Computed values

Calculations on NiCoFe4 (space group P2/m, no. 10) with HSE06 yield a density of states within about 0.4 eV of the Fermi energy of 0.358 states/eV per atom, a spin polarisation in the vicinity of the Fermi level of -37.87 % and a largest on-site spin moment of 3.318 Bohr magnetons. Calculations on InSiTe3 (space group P-31m, no. 162) with MACE-MPA-0+D3(BJ) (machine-learned potential) (remark: without LO-TO splitting) yield a top zone-centre optical mode of 492 cm⁻¹. Calculations on Ba2N2Br (space group C2/c, no. 15) with PET-MAD-S 1.6 (machine-learned potential) yield a Hill-averaged shear modulus GH of 19.86 GPa, a Young's modulus E in the Hill approximation of 50.50 GPa, a Poisson's ratio (Voigt–Reuss–Hill average) of 0.271, a longitudinal sound velocity vl (polycrystalline) of 3.549 km s⁻¹, a shear sound speed (polycrystalline) of 1.988 km s⁻¹ and a Debye temperature from elastic constants of 224.5 K. With r²SCAN+D3(BJ), we obtain for InYSe3 (space group R3c, no. 161) a direction-averaged hole mass mh (harmonic mean) of 0.751 m₀. Calculations on Pt3Ba (space group R-3m, no. 166) (-1.5% uniaxial strain along [11-20]) with r²SCAN yield a lowest optical phonon frequency at Γ (imaginary shown as negative) of 29.39 cm⁻¹. Calculations on Al2AsSb (space group I-42d) (-1.2% biaxial strain in the (001) plane) with DD-r²SCANH yield a calculated VBM–CBM gap of 1.9 eV. Calculations on ordered Mg0.5Cd0.25Zn0.25Te (space group Amm2, no. 38) with r²SCAN+D3(BJ) yield a lowest optical phonon frequency at Γ (imaginary shown as negative) of 30.34 cm⁻¹, an average ε∞ of 6.175 and an isotropically averaged refractive index n(λ → ∞) of 2.485. Calculations on InCd2N (space group R-3m, no. 166) with r²SCAN+SOC yield an average volume per atom of 19 Å³ per atom. With MS-PBEl, we obtain for Pt4Ir (space group I4/m, no. 87) an average volume per atom of 15 Å³ per atom. With PET-MAD-S 1.6 (machine-learned potential), we obtain for AlIn2N3 (space group P-3m1, no. 164) (+2.4% biaxial strain in the (0001) plane) a strain energy per atom of 18.51 meV atom⁻¹ and a mean in-plane normal stress in the tension-positive convention of 10.61 GPa. Calculations on AlPtTi (space group P6_3/mmc, no. 194) with WC yield a density of states within about 0.2 eV of the Fermi energy of 0.688 states/eV per atom. With vdW-DF3-opt2, we obtain for hR24-tungsten triboride a calculated VBM–CBM gap of 0.0 eV. With HSE06, we obtain for cubic magnesium peroxide a calculated smallest valence-to-conduction band gap at the same k-point of 6.485 eV. In experiments on MgO2 (Pa-3), the optical gap is 4.41 eV (nanostructure, UV-Vis absorption). Calculations on ordered Na0.5Li0.5AlSe2 (space group I-4, no. 82) with LDA yield an average volume per atom of 24 Å³ per atom. With LDA (VWN), we obtain for cubic perovskite BaMoO3 (space group Pm-3m) (+3.6% biaxial strain in the (001) plane) a density of states within about 0.2 eV of the Fermi energy of 0.426 states/eV per atom. With HSE06, we obtain for rock-salt indium monotelluride (+2.4% biaxial strain in the (111) plane) (remark: doubtful: the k-mesh, or the interpolation on it, may be too coarse) a density of states within about 0.2 eV of the Fermi energy of 0.447 states/eV per atom, a Fermi velocity averaged over the Fermi surface of 9.809 10⁵ m/s and a mean in-plane normal stress in the tension-positive convention of 0.974 GPa. Calculations on ordered Cd0.75Hg0.25SbAs (space group R3m, no. 160) with r²SCAN-L (remark: doubtful: it includes the strain energy of another functional's geometry) yield a mixing enthalpy with respect to R3m HgSbAs and R3m CdSbAs of 10.66 meV atom⁻¹. With GAM, we obtain for Zn2Pd3Mo (space group P4/mmm, no. 123) an E_form of -0.3 eV per atom. Calculations on RhNb (space group P4/mmm, no. 123) (-0.8% biaxial strain in the (100) plane) with LDA (remark: without LO-TO splitting) yield a top zone-centre optical mode of 240 cm⁻¹. Calculations on VTiZr4Hf2N4 (space group Imm2, no. 44) with AM05 (remark: doubtful: it includes the strain energy of another functional's geometry) yield a mixing enthalpy with respect to Amm2 HfZr2TiN2 and Amm2 HfZr2VN2 of 0.490 meV atom⁻¹. With PET-OMat-S (machine-learned potential), we obtain for Ba3SrAg4P2As2 (space group Cm) an average volume per atom of 27 Å³ per atom. With HSE06, we obtain for ordered PbTe0.6S0.2Se0.2 (space group Cm, no. 8) an average volume per atom of 32 Å³ per atom. Calculations on ordered Hf0.5Zr0.5TaSi (space group Cm, no. 8) with r²SCAN yield a lattice parameter along the a axis of 8.976 Å, a lattice parameter b of 5.152 Å, a lattice parameter c of 6.348 Å, a mass density of 10.99 g/cc, an average distance from each atom to its closest neighbor of 2.660 Å and a cell angle beta (conventional cell) of 134.9 deg. With GAM, we obtain for BiAlF6 (space group R-3) (remark: doubtful: it includes the strain energy of another functional's geometry) an E_form of -3.0 eV per atom. Calculations on SnIn2BaO6 (space group R3, no. 146) with r²SCAN+D3(BJ) (remark: doubtful: it includes the strain energy of another functional's geometry) yield an E_form of -2.1 eV per atom. With r²SCAN+D3(BJ), we obtain for BiSbSTe2 (space group Cm, no. 8) (+2% uniaxial strain along [010], other dimensions held) an average distance from each atom to its closest neighbor of 2.896 Å, a shortest Te–neighbor distance in the first coordination shell of 2.917 Å and a longest Te bond length in the first coordination shell of 3.194 Å. Calculations on Au2ThCs2Te4 (space group C2/m, no. 12) with PBEsol yield a Hill-averaged shear modulus GH of 8.13 GPa, a Young's modulus E in the Hill approximation of 21.23 GPa, a Poisson's ratio (Voigt–Reuss–Hill average) of 0.305, a longitudinal sound velocity vl (polycrystalline) of 2.033 km s⁻¹, a shear sound speed (polycrystalline) of 1.077 km s⁻¹ and a Debye temperature from elastic constants of 107.7 K. With PET-OMAD-S (machine-learned potential), we obtain for barium trisulfide (space group Cmcm, no. 63) an E_form of -1.1 eV per atom. Calculations on CuNiSc (space group Imma, no. 74) with PBEsol yield a ρ(300 K) of 23 micro-ohm cm. With PBEsol, we obtain for Mg5ZnTe6 (space group P31m) a longitudinal sound velocity vl (polycrystalline) of 3.680 km s⁻¹, a shear sound speed (polycrystalline) of 1.750 km s⁻¹ and a Debye temperature from elastic constants of 183.7 K. With HISS+SOC, we obtain for Ga2ZnSe3S (space group Cm, no. 8) a K0 of 50 GPa. Calculations on PtLaAsO (space group P4/nmm, no. 129) with LDA yield a calculated VBM–CBM gap of 0.0 eV.